Computed values

Ba3In4 in Immm
functional: DFT (r2SCAN)
⟨q_Bader⟩(Ba): 1.21 e
⟨q_Bader⟩(In): -0.90 e

triclinic FePtCl6·6H2O in P-1, no. 2
functional: r2SCAN+U+rVV10
average volume per atom: 12 Å³ per atom
observed: FeH12PtCl6O6 (R-3): volume 13.31 Å³/atom (293 K, diffraction)

monoclinic AgCu2F8 in P21/c, no. 14
functional: DFT (r2SCAN)
formation energy: -1.5 eV atom⁻¹

tetragonal Tl5FeBr8 in I-4, no. 82
functional: r2SCAN+U+rVV10
mean Fe spin magnetic moment including the spin polarization it induces: 5 μ_B

monoclinic KBiTiO4 in P21/c, no. 14
functional: DFT (r2SCAN)
formation energy: -2.3 eV atom⁻¹

rhombohedral Sr2MgRhZn6 in R-3m, no. 166
functional: DFT (r2SCAN)
lightness (L*): 82
CIELAB a* (+ red, − green): 6
CIE b*: 11
CIELAB chroma C*: 13

tetragonal CrNi9Sn2 in P4/mmm, no. 123
functional: DFT (r2SCAN)
formation energy: -0.1 eV atom⁻¹

triclinic C24H48N2O2 in P-1, no. 2
functional: r2SCAN+rVV10 shifted to the HSE06 gap
optical absorption edge at 1 μm⁻¹ (direct transitions only): 6.08 eV
theoretical excess of the optical onset over the energy gap: 0.09 eV
optical absorption edge at 10 μm⁻¹ (direct transitions only): 8.60 eV
α at 589 nm (direct transitions only): 0.00 per μm
ideal solar cell efficiency η (thickness L = 0.5 μm, direct absorption): 0.0 %

orthorhombic Pd2SnSb in Pmma, no. 51
functional: DFT (r2SCAN)
4d-projected local density of states at the Fermi level per eV per palladium atom: 0.21
5s-projected local density of states at the Fermi level per eV per tin atom: 0.084
5p-projected local density of states at the Fermi level per eV per tin atom: 0.43
5s-projected local density of states at the Fermi level per eV per antimony atom: 0.077
5p-projected local density of states at the Fermi level per eV per antimony atom: 0.39

orthorhombic (NH4)2CrCl5·H2O in Pnma, no. 62
functional: r2SCAN+U+rVV10
formation energy: -0.9 eV atom⁻¹

orthorhombic Ta3W3B4 in Amm2, no. 38
functional: DFT (r2SCAN)
plasma frequency: 4.55 eV
Fermi velocity vF (rms): 5.51 ×10⁵ m/s
ρ0λ product: 13.9 ×10⁻¹⁶ Ω m²
smallest intraband plasma frequency: 4.10 eV
maximum plasma energy ħω_p: 4.89 eV
electrical resistivity times electron mean free path (ρ·λ) for transport along the best axis: 12.3 ×10⁻¹⁶ Ω m²

CaNiRuB2 in I-4m2
functional: DFT (r2SCAN)
average volume per atom: 14 Å³ per atom

tetragonal SrCa2Mg in P4/mmm, no. 123
functional: DFT (r2SCAN)
R(450 nm): 54 %
R(550 nm): 71 %
R(633 nm): 76 %
R(650 nm): 75 %

trigonal K3MnRe2O9 in P-3m1, no. 164
functional: r2SCAN+U
2p orbital population per O atom (occupied states): 4.9
band center ε_2p − EF of occupied O states: -4.51 eV

RbPb2BiCl8 in P2/m
functional: hybrid DFT (HSE06)
theoretical minimum direct energy gap: 4.03 eV
theoretical band gap with SOC: 2.69 eV
theoretical direct band gap with SOC: 3.05 eV

orthorhombic La4Ga6O15 in Ima2, no. 46
functional: r2SCAN+SOC
spin-orbit-induced spin splitting in the valence band: 0.00 meV
spin splitting ΔCB: 0.00 meV

Mg2Ag3Ga in Cmmm
functional: DFT (r2SCAN)
theoretical band gap: 0.0 eV

monoclinic BiMnGeO5 in C2/c, no. 15
functional: r2SCAN+U shifted to the HSE06 gap
static index of refraction (electronic only): 2.15
ion-clamped dielectric constant: 4.63
refractive index n (λ = 589 nm): 2.23
static electronic birefringence: 0.087
birefringence at a wavelength of 589 nm: 0.100
Abbe number: 20

monoclinic PdV2Te6 in C2/m, no. 12
functional: r2SCAN+rVV10
electric field gradient (EFG) Vzz at palladium nuclei: 2.85 ×10²¹ V/m²
EFG asymmetry parameter η at the Pd site: 0.81
magnitude of the Pd quadrupole coupling constant: 45.4 MHz
maximum palladium nuclear quadrupole resonance (NQR) frequency: 12.4 MHz
electric field gradient (EFG) Vzz at vanadium nuclei: -2.14 ×10²¹ V/m²
EFG asymmetry parameter η at the V site: 0.54

Sr3CaH4Br4 in P4mm
functional: hybrid DFT (HSE06)
theoretical minimum direct energy gap: 4.82 eV
theoretical band gap with SOC: 4.79 eV

orthorhombic Mg2Ni2Ga in Immm, no. 71
functional: DFT (r2SCAN)
ε″ (interband, 3 eV): 11
ε″ (interband, 5 eV): 5.5

Na2RuO4 in P21/c
functional: DFT (r2SCAN)
formation energy: -1.5 eV atom⁻¹

hexagonal Zr6VBi2 in P-62m, no. 189
functional: r2SCAN+SOC
vanadium orbital moment m_orb for S ∥ c: -0.023 μ_B
orbital magnetic moment of vanadium with spins along [210]: -0.033 μ_B

trigonal La3PoI7 in P3m1, no. 156
functional: r2SCAN+rVV10
average volume per atom: 46 Å³ per atom